Calculated properties

| Formula | Space group | System | experiment | Theory | Result |
|---|---|---|---|---|---|
| GeSi₃C₃Sn | Pm, No. 6 | -1.6% biaxial strain in the (010) plane | - | DFT-LDA | unit-cell parameter a 5.541 Å; unit cell dimension b 3.342 Å; unit-cell parameter c 5.762 Å; density 4.850 g/cc; average nearest-neighbour interatomic distance 1.952 Å; shortest Ge–neighbor distance in the first coordination shell 2.251 Å |
| cubic Y₂O₃ | Ia-3, No. 206 | -3% biaxial strain in the (001) plane | unstrained Y2O3 (Ia-3): band gap 5.6 eV (approximate value) | HSE06@PBE | computed smallest direct gap 5.846 eV |
| eta2-CuAl | - | +1.6% uniaxial strain along [100] | unstrained CuAl (C2/m): volume 14.03 Å³/atom (diffraction) | DFT (PBEsol) | cell volume per atom 13.8 Å3/atom |
| ordered W₀.₅Mo₀.₅STe | Cm, No. 8 | +0.75% biaxial strain in the (100) plane | - | r2SCAN+D3(BJ) | cell volume per atom 22.4 Å3/atom |
| WMoO6 | P4mm | - | - | HSE06@PBE | computed energy gap 1.81 eV |
| delafossite PdCoO2 | R-3m | +2% biaxial strain in the (0001) plane, other dimensions held | - | DFT-LDA | E_strain 11.49 meV/atom; mean in-plane stress σ_∥ (positive = tensile) 9.413 GPa |
| ordered PbS₀.₅Se₀.₅ | P4/mmm, No. 123 | +2.4% biaxial strain in the (001) plane | - | PET-MAD-S 1.6 (machine-learned potential) | E_strain 12.34 meV/atom; mean in-plane stress σ_∥ (positive = tensile) 2.749 GPa |
| cubic perovskite TiBaO₃ | - | started as Pm-3m | band gap 3.41 eV (thermal gap from high-temperature equilibrium conductivity (above 600 C), conductivity minimum vs PO2) | DFT (PBEsol) | computed smallest direct gap 1.893 eV |
| Ga4NPAs2 | R3m | on the lattice of Al4NPAs2 | - | r2SCAN meta-GGA | average nearest-neighbour interatomic distance 2.232 Å; average distance from the Ga site to the atoms in its nearest-neighbour shell 2.297 Å |
| VPtTe4 | P2/m | at 8 GPa | - | r2SCAN+rVV10 | net spin moment 0.30 μB/atom |
| GeP | - | sheet, +1.5% biaxial strain in its plane | - | r2SCAN+D3(BJ) | ionization potential 5.91 eV |
| MoNbN₂ | P-6, No. 174 | - | - | PET-OMat-S (machine-learned potential) | cell volume per atom 11.3 Å3/atom |